First-principles data

Ba2V3O9 (P21)
functional: r²SCAN+U
mean atomic volume: 14.9 Å3/atom
lab value: volume = 14.70 Å³/atom (diffraction)